At the MACE-MPA-0 (machine-learned potential) level, ordered Cd₀.₅Zn₀.₅Se (P-4m2) (under biaxial strain of +2% in the (001) plane) shows an energy relative to the unstrained cell of 2.986 meV/atom and a mean in-plane stress, positive in tension of 0.879 GPa.
According to PET-OMat-S (machine-learned potential), PtNi3SiGe3 (Pm) has a lowest optical phonon at the zone centre (negative if imaginary) of 86.74 cm⁻¹.
According to r2SCAN, CoMnP (P-62m) (relaxed from orthorhombic Amm2) has a net moment of 1.07 μB per atom. In experiments on CoMnP (Pnma), the saturation moment per atom is 1.01 μB (powder, magnetization).
According to PBEsol, ordered Sn₀.₂Si₀.₈C (Imm2) (under biaxial strain of -0.5% in the (001) plane) has a volume of 11.2 Å³ per atom.
According to PET-OMat-S (machine-learned potential), Ag₆SiMoO₈ (R3) has a shear modulus (Hill average) of 11.48 GPa, a Young's modulus (Hill average) of 31.78 GPa, an elastic constant C11 of 54.63 GPa, an elastic constant C12 of 31.42 GPa, an elastic constant C13 of 48.66 GPa and an elastic constant C33 of 81.51 GPa.
At the MACE-MPA-0 (machine-learned potential) level, Li2Sc2SiGe3O12 (P1) shows a bulk modulus of 101 GPa.
At the PBE level, VS (R-3m) shows a net moment of 0.00 μB per atom.
At the r2SCAN level, Sc₃C₂F (P-3m1) (ordering with P-3m1 symmetry, 17% of pairs unlike) shows a density of states within about 0.4 eV of the Fermi level of 0.474 states/eV per atom and an energy relative to the P-3m1 order with 33% unlike pairs of 345.2 meV/atom.
According to PBEsol, calcite-type GaBO₃ (uniaxially strained by -1.5% along [1-100], zero transverse strain) has a mean distance to the nearest neighbour of 1.497 Å, a shortest distance from Ga to its first shell of neighbours of 1.973 Å and a longest distance from Ga to its first shell of neighbours of 1.995 Å.
According to LDA (VWN), BaHfNi₄Al₆ (P6/mmm) (under uniaxial strain of -3% in the [1-100] direction) has a density of states within about 0.4 eV of the Fermi level of 0.557 states/eV per atom.
According to PBE+D3(BJ), ordered In₀.₅Ga₀.₅Se (P3m1) ((0001) biaxial strain, ε∥ = +1.5%, ε⊥ = 0) (remark: doubtful: the gap is so narrow that the bands may be inverted) has a mean electron mass of 0.07 electron masses.
According to PBE, NiCu₃ (R-3m) (under biaxial strain of -0.5% in the (0001) plane) (remark: doubtful) has a mean in-plane stress, positive in tension of -1.553 GPa.
At the PET-OMat-S (machine-learned potential) level, ordered Sc₀.₈₇₅Ga₀.₁₂₅N (P2/m) (remark: without LO-TO splitting) shows a top optical phonon of 650 cm⁻¹.
According to PBE+D3(BJ), HfZrTiN3 (P3m1) has a density of states within about 0.2 eV of the Fermi level of 0.342 states/eV per atom.
According to PBEsol, ordered Cd₀.₅Zn₀.₅O (P3m1) (under uniaxial strain of +1.5% in the [0001] direction) has a mean transverse strain of -0.630 %.
According to WC, InGaAsBi (Cm) (cell parameters taken from InGaAsSb) (remark: doubtful) has a density of states within about 0.2 eV of the Fermi level of 0.051 states/eV per atom.
According to PET-MAD-S 1.6 (machine-learned potential), ordered Ga₀.₅Al₀.₅Sb (P3m1) (remark: without LO-TO splitting) has a top optical phonon of 320 cm⁻¹.
According to PET-MAD-S 1.6+D3(BJ) (machine-learned potential), AlBNP (P-6m2) ([1-100]–[11-20] shear strain: +1.5%) (remark: without LO-TO splitting) has a top optical phonon of 1048 cm⁻¹.
At the r2SCAN+rVV10 level, Bi₂FeAlO₆ (Pmm2) (remark: not the ground state) shows a calculated band gap of 1.68 eV.
According to LDA, MgSnZn₂O₄ (C2/m) (remark: doubtful) has a mean electron mass of 0.72 electron masses.
According to PBEsol, La₃YO₆ (Cm) (remark: doubtful) has a hole mass (harmonic mean over directions) of 2.181 m_e.
At the PBE level, GeSi₂N₄ (R3m) (under uniaxial strain of +3% in the [0001] direction) shows a lowest optical phonon at the zone centre (negative if imaginary) of 210.7 cm⁻¹ and a mean electronic relative permittivity of 5.988.
According to PBEsol, ordered Ga₀.₂Al₀.₈P₀.₈As₀.₂ (R3m) has a static permittivity of 11.2.
According to PBEsol, zircon-type LaVO₄ (under biaxial strain of +2% in the (100) plane) has an energy relative to the unstrained cell of 9.609 meV/atom and a mean in-plane stress, positive in tension of 5.155 GPa.